{"formula": "AlInN6Sc4", "sg": "#156", "case": "C-on-N substitution (C_N) (site 1 of 6), site fraction 1/24", "xc": "DFT (PBEsol)", "calculated maximum bandgap in the neighbourhood of the Fermi energy [eV]": 0.281, "calculated E_gap (HOMO-LUMO) [eV]": 0.000}
{"formula": "c-N4Zr3", "case": "Ru-on-Zr substitution (Ru_Zr), site fraction 1/12", "xc": "HSE06 hybrid DFT", "remark": "doubtful", "calculated maximum bandgap in the neighbourhood of the Fermi energy [eV]": 0.885, "measured": "undoped N4Zr3 (cubic Th3P4 type, I-43d): band gap 1.6 eV (direct; spectroscopy combined with theory, soft X-ray spectroscopy)"}
{"formula": "wurtzite-derived Mg2N3P", "case": "Bi-on-P substitution (Bi_P), site fraction 1/8", "xc": "PBEsol+D3(BJ)", "calculated maximum bandgap in the neighbourhood of the Fermi energy [eV]": 2.020, "calculated E_gap (HOMO-LUMO) [eV]": 2.020, "measured": "undoped Mg2N3P (Cmc21): optical gap 5.0 eV (at an unstated temperature, by diffuse reflectance spectroscopy)"}
{"formula": "Cd5HgS4Te2", "sg": "#1", "case": "neutral Cd interstitial (Cd_i), supercell of 24 atoms", "xc": "HSE06 hybrid DFT", "calculated maximum bandgap in the neighbourhood of the Fermi energy [eV]": 1.093, "calculated E_gap (HOMO-LUMO) [eV]": 1.093}
{"formula": "Mo2O8Zr", "sg": "#164", "case": "Cu-on-Mo substitution (Cu_Mo), with 16.7% copper", "xc": "HSE06+D3(BJ)", "remark": "doubtful", "calculated maximum bandgap in the neighbourhood of the Fermi energy [eV]": 1.692}
{"formula": "Cl3KTc", "sg": "#9", "case": "Se-on-Cl substitution (Se_Cl) (site 1 of 6), site fraction 1/24", "xc": "DFT-LDA", "calculated maximum bandgap in the neighbourhood of the Fermi energy [eV]": 1.137, "calculated E_gap (HOMO-LUMO) [eV]": 0.264}
{"formula": "O3SnZr", "sg": "#148", "case": "neutral Sn vacancy defect (Vac_Sn), supercell of 40 atoms", "xc": "CAM-B3LYP", "calculated maximum bandgap in the neighbourhood of the Fermi energy [eV]": 3.623}
{"formula": "Ag2KO4V", "sg": "#121", "xc": "r2SCAN+rVV10", "calculated maximum bandgap in the neighbourhood of the Fermi energy [eV]": 1.423, "calculated E_gap (HOMO-LUMO) [eV]": 1.423}
{"formula": "SSe5Sn2Zr", "sg": "#8", "xc": "revM06", "calculated maximum bandgap in the neighbourhood of the Fermi energy [eV]": 2.540, "calculated E_gap (HOMO-LUMO) [eV]": 2.540}
{"formula": "ordered Sn0.5Ge0.5Si2N4", "sg": "#82", "case": "neutral Si-on-N antisite defect (Si_N) (next to 2 Si), supercell of 28 atoms", "xc": "B3LYP", "remark": "doubtful", "calculated maximum bandgap in the neighbourhood of the Fermi energy [eV]": 1.479}
{"formula": "AgCN4H4", "sg": "#2", "case": "neutral H interstitial (H_i), supercell of 40 atoms", "xc": "HSE06+D3(BJ)", "calculated maximum bandgap in the neighbourhood of the Fermi energy [eV]": 2.485, "calculated E_gap (HOMO-LUMO) [eV]": 2.485, "total spin magnetic moment of the cell [μB]": 1}
{"formula": "ordered In0.875Ga0.125P0.125As0.875", "sg": "#1", "xc": "HSE06 hybrid DFT", "calculated maximum bandgap in the neighbourhood of the Fermi energy [eV]": 0.529, "calculated E_gap (HOMO-LUMO) [eV]": 0.529}
{"formula": "SZr", "sg": "#109", "case": "Hf-on-Zr substitution (Hf_Zr), site fraction 1/18", "xc": "HSE06 hybrid DFT", "calculated maximum bandgap in the neighbourhood of the Fermi energy [eV]": 0.336, "calculated E_gap (HOMO-LUMO) [eV]": 0.336, "measured": "undoped SZr (NaCl type, Fm-3m): band gap 0 eV (a metal, no gap)"}
{"formula": "orthorhombic MgN2Si", "case": "Mo-on-Si substitution (Mo_Si), site fraction 1/8", "xc": "HSE06 hybrid DFT", "remark": "doubtful", "calculated maximum bandgap in the neighbourhood of the Fermi energy [eV]": 2.441, "measured": "undoped MgN2Si (wurtzite-type superstructure, orthorhombic, Pna21): band gap 5.6 eV (powder, X-ray absorption and emission spectroscopy)"}
{"formula": "BeS2Zn", "sg": "#115", "case": "Te-on-S substitution (Te_S), site fraction 1/16", "xc": "evGW0@r2SCAN", "calculated maximum bandgap in the neighbourhood of the Fermi energy [eV]": 3.798, "calculated E_gap (HOMO-LUMO) [eV]": 3.798}
{"formula": "Ge2N2O", "sg": "Cm", "case": "Ta substituting for Ge, 1 in 12", "xc": "HSE06 hybrid DFT", "calculated maximum bandgap in the neighbourhood of the Fermi energy [eV]": 3.356, "calculated E_gap (HOMO-LUMO) [eV]": 0.833, "total spin magnetic moment of the cell [μB]": 1, "largest local spin magnetic moment μ_spin [μB]": 0.364}
{"formula": "Al2MgO6Ti", "sg": "#146", "case": "H-on-O substitution (H_O) (site 1 of 2), site fraction 1/24", "xc": "HSE06 hybrid DFT", "calculated maximum bandgap in the neighbourhood of the Fermi energy [eV]": 3.108, "calculated E_gap (HOMO-LUMO) [eV]": 2.134, "total spin magnetic moment of the cell [μB]": 1, "largest local spin magnetic moment μ_spin [μB]": 0.725}
{"formula": "ilmenite NiO3Ti", "case": "Pd-on-Ni substitution (Pd_Ni), site fraction 1/8", "xc": "M08-HX", "remark": "not the ground state; doubtful: the run may have ended in a false, metastable or unconverged electronic or spin state", "calculated maximum bandgap in the neighbourhood of the Fermi energy [eV]": 6.434, "calculated E_gap (HOMO-LUMO) [eV]": 6.434, "total spin magnetic moment of the cell [μB]": 12}
{"formula": "N2PbS2", "sg": "#19", "case": "Se-on-S substitution (Se_S) (1-fold site), site fraction 1/16", "xc": "HSE06 hybrid DFT", "calculated maximum bandgap in the neighbourhood of the Fermi energy [eV]": 1.735, "calculated E_gap (HOMO-LUMO) [eV]": 1.735}
{"formula": "scheelite-type O4VY", "sg": "#88", "case": "In-on-vanadium substitution (In_V), site fraction 1/4", "xc": "GW (G₀W₀@r2SCAN)", "calculated maximum bandgap in the neighbourhood of the Fermi energy [eV]": 2.560, "calculated E_gap (HOMO-LUMO) [eV]": 1.617, "measured": "undoped O4VY (zircon, I41/amd): band gap 3.8 eV (single crystal, optical absorption and reflectance)"}
{"formula": "Cd5Mg2Te7", "sg": "#160", "xc": "DD-r2SCANH", "calculated maximum bandgap in the neighbourhood of the Fermi energy [eV]": 2.134, "calculated E_gap (HOMO-LUMO) [eV]": 2.134}
{"formula": "wurtzite-derived BeN2Si", "case": "Ge-on-Be substitution (Ge_Be), site fraction 1/8", "xc": "r2SCAN meta-GGA", "calculated maximum bandgap in the neighbourhood of the Fermi energy [eV]": 2.676, "calculated E_gap (HOMO-LUMO) [eV]": 1.752}
{"formula": "C3Sc4", "sg": "#220", "case": "Rh-on-Sc substitution (Rh_Sc), site fraction 1/16", "xc": "HSE06 hybrid DFT", "calculated maximum bandgap in the neighbourhood of the Fermi energy [eV]": 0.873, "calculated E_gap (HOMO-LUMO) [eV]": 0.873}
{"formula": "N23OSc12Y12", "sg": "#5", "xc": "r2SCAN meta-GGA", "calculated maximum bandgap in the neighbourhood of the Fermi energy [eV]": 0.511, "calculated E_gap (HOMO-LUMO) [eV]": 0.000}